First-principles data

HInO2 (100) surface [Pmn21, orthorhombic], 6.7 Å slab
functional: GGA-PBE
electron affinity: 5.10 eV

HZO (HfZrO4) [Pc, monoclinic], (010)-oriented surface, 15.7 Å slab
functional: PBE0@PBE
electron affinity: 2.53 eV

InScO3 (indium scandium oxide) [C2/m, monoclinic], (001)-oriented surface, 19.7 Å slab
functional: GGA-PBE
electron affinity: 3.63 eV

tungsten disulphide (WS2), atomically thin sheet
functional: HSE
electron affinity: 3.80 eV

sodium bismuth sulfide (NaBiS2) [R-3m, rhombohedral], (11-20)-oriented surface, 6.1 Å slab
functional: r²SCAN
electron affinity: 3.96 eV

TiAsCl, sheet
functional: LDA
remark: doubtful
electron affinity: 4.62 eV

rock-salt PbTe [Fm-3m], (001) surface, 16.1 Å film
functional: PW91
electron affinity: 3.74 eV
experiment: PbTe (Fm-3m): electron affinity = 4.6 eV (photoemission)

scheelite lanthanum niobate (001) surface, 8.6 Å slab
functional: vdW-DF2
electron affinity: 3.42 eV

silver gallium telluride (AgGaTe2) [I-42d, tetragonal], (110)-oriented surface, 6.7 Å slab
functional: HSE
electron affinity: 4.31 eV

Al6Te2SSe3, atomically thin sheet
functional: HSEsol
remark: doubtful
electron affinity: 3.55 eV

wurtzite gallium(III) arsenide (10-10) surface [P63mc, hexagonal], 3.5 Å slab
functional: GGA-PBE
electron affinity: 3.52 eV
experiment: GaAs (cubic, F-43m): electron affinity = 4.07 eV

NaNO2 [Imm2], (110) surface, 11.9 Å film
functional: GGA-PBE
electron affinity: 3.28 eV

AlBN2 (11-20) surface [R3m, rhombohedral], 11.4 Å slab
functional: GGA-PBEsol
remark: doubtful: the cells may differ in a second way, such as a distortion that only some of them made, so their differences needn't come from the stated change
electron affinity: 2.51 eV

Tl2VCS (11-20) surface [P-6m2, hexagonal], 3.5 Å slab
functional: r²SCAN
electron affinity: 3.04 eV

MgHgTe2 [R3m], (11-20) surface, 6.9 Å film
functional: GGA-PBEsol
electron affinity: 3.98 eV

thortveitite-type indium germanate (110) surface [C2/m, monoclinic], 10.6 Å slab
functional: HSE06@PBE
electron affinity: 5.62 eV

Hf2TiS3Se3 [Cm, monoclinic], atomically thin sheet, number of layers: 1
functional: rev-vdW-DF2
electron affinity: 5.58 eV

MgZn2O3 [Imm2], (010) surface, 4.8 Å film
functional: r²SCAN
electron affinity: 3.71 eV

PbSnS2 [R-3m], (10-10) surface, 8.3 Å film
functional: GGA-PBE
electron affinity: 3.93 eV

trirutile magnesium tantalate (001) surface, 4.6 Å slab
functional: GGA-PBEsol
electron affinity: 5.77 eV

β-cristobalite silicon dioxide (110) surface [I-42d, tetragonal], 5.3 Å slab
functional: PBE0@PBE
electron affinity: 2.33 eV
experiment: SiO2 (amorphous): electron affinity = 0.9 eV (298 K)

tetragonal hafnium dioxide (100) surface, 10.7 Å slab
functional: HSE06@PBE
electron affinity: 1.45 eV
experiment: HfO2 (phase not stated): electron affinity = 2.7 eV

diamond cubic silicon (001) surface, 5.4 Å thick hydrogen-passivated film
functional: GGA-PBEsol
electron affinity: 3.45 eV

SiGe5P6, atomically thin sheet
functional: HSE06@PBE
remark: doubtful: the result may have an error that comes from the set-up or the analysis
electron affinity: 3.80 eV

Ga2AlAsSb2 (100) surface [Imm2, orthorhombic], 8.6 Å slab
functional: GGA-PBE
electron affinity: 4.17 eV

MgZnSe2 (magnesium zinc selenide) [R3m, rhombohedral], (11-20)-oriented surface, 8.3 Å slab
functional: LDA
electron affinity: 4.01 eV

Ge5Si [Imm2], (100) surface, 6.1 Å film, hydrogen-capped
functional: LDA
electron affinity: 2.81 eV

scheelite-type hafnium germanate (001) surface, 7.9 Å slab
functional: GGA-PBEsol
electron affinity: 4.08 eV

magnesium silicon arsenide (MgSiAs2) [Pna21, orthorhombic], (010)-oriented surface, 12.6 Å slab
functional: HSE06@PBE
remark: doubtful: the step to a band edge, which was taken from another method's bands, may not hold here
electron affinity: 3.75 eV

In2Ga3As4Sb (11-20) surface [R3m, rhombohedral], 4.2 Å slab
functional: r²SCAN
electron affinity: 3.63 eV

arsenic(III) selenide (As2Se3) [P21/c, monoclinic], atomically thin sheet, number of layers: 1
functional: LDA
electron affinity: 4.09 eV

InAlSb2 (indium aluminum antimonide) [R3m, rhombohedral], (11-20)-oriented surface, 11.1 Å slab
functional: GGA-PBEsol
electron affinity: 4.03 eV